Computed values

Task: estimate the SCAN result for trigonal BaZn2N2 [P-3m1].
Answer: volume per atom 14.7 A^3/atom

Task: estimate the CAM-B3LYP result for tetragonal Cd2AsI [I-42d] (external pressure of 1 GPa).
Answer: volume per atom 33.6 A^3/atom

Task: estimate the MACE-MPA-0 (machine-learned potential) result for α-germanium monotelluride.
Answer: volume per atom 28.6 A^3/atom
When GeTe (Fm-3m) is measured, the volume is 27.27 Å³/atom (diffraction).

Task: estimate the HSE03 result for rhombohedral LaLiAuAg [R3m].
Answer: volume per atom 22.8 A^3/atom

Task: estimate the DFT (r2SCAN) result for ZrHfRu [I4mm].
Answer: volume per atom 18.8 A^3/atom

Task: estimate the DFT (r2SCAN) result for lime (calcia).
Answer: volume per atom 13.8 A^3/atom
When CaO (Fm-3m) is measured, the volume is 13.97 Å³/atom (293 K, diffraction).

Q: What does HSE06+D3(BJ) give for rhombohedral ZrTi2Se6 [R-3] ((0001)-plane biaxial strain: +1.5%)?
A: The volume per atom is 22.0 A^3/atom.

Q: What does rigid-ion Morse (force field) give for rutile germanium oxide ((110)-plane biaxial strain: -1.5%)?
A: The volume per atom is 9.2 A^3/atom.
Experiment gives unstrained GeO2 (P42/mnm) a volume of 9.20 Å³/atom (diffraction).

Q: What does DFT-PBEsol give for tetragonal PdZn3 [I4/mmm]?
A: The volume per atom is 13.7 A^3/atom.

Q: What does hybrid DFT (HSE06) give for CrSi2 [Fddd] (+1% biaxial strain in the (001) plane)?
A: The volume per atom is 11.5 A^3/atom.
When unstrained CrSi2 (P6422) is measured, the volume is 12.02 Å³/atom (diffraction).

Task: estimate the DFT (r2SCAN) result for PbSnSSe [P2/m] (-0.5% uniaxial strain along [100]).
Answer: volume per atom 27.0 A^3/atom

Q: What does BEEF-vdW give for rhombohedral CaPdBi2O6 [R3]?
A: The volume per atom is 14.8 A^3/atom.

Q: What does r2SCAN+D4 give for orthorhombic Ca2AsF [Pmmn]?
A: The volume per atom is 22.1 A^3/atom.

Task: estimate the DFT-PBEsol result for tetragonal TaRu5Si4 [P4/mmm] (external pressure of 4 GPa).
Answer: volume per atom 12.7 A^3/atom

Q: What does rVV10 give for Li2TeI6 [P-31m]?
A: The volume per atom is 35.0 A^3/atom.

Task: estimate the DFT (r2SCAN) result for Pt3Ag [Cmmm].
Answer: volume per atom 15.6 A^3/atom
In experiments on Pt3Ag (Pm-3m), the volume is 14.83 Å³/atom (diffraction).

Q: What does r2SCAN-L give for monoclinic BeMg3Te4 [Cm]?
A: The volume per atom is 30.4 A^3/atom.

Q: What does DFT-PBEsol give for orthorhombic tantalum(V) oxide [Pmmn]?
A: The volume per atom is 13.8 A^3/atom.
Experiment gives Ta2O5 (Pmmm) a volume of 12.73 Å³/atom (diffraction).

Task: estimate the revTPSS result for monoclinic Cd4SSe3 [Pm] ((001)-plane biaxial strain: +1.6%).
Answer: volume per atom 28.6 A^3/atom

Q: What does AM05+SOC give for half-Heusler MgAuSn?
A: The volume per atom is 21.9 A^3/atom.
When it is measured, the volume is 21.95 Å³/atom (diffraction).

Task: estimate the BEEF-vdW result for TaNb4 [P-1].
Answer: volume per atom 18.2 A^3/atom

Q: What does hybrid DFT (HSE06) give for trigonal NiCuP2 [P-3m1]?
A: The volume per atom is 13.3 A^3/atom.

Q: What does BLYP give for VOs [Pm-3m]?
A: The volume per atom is 14.4 A^3/atom.

Task: estimate the r2SCAN+rVV10 result for cubic K2TaBiO6 [Fm-3m].
Answer: volume per atom 13.4 A^3/atom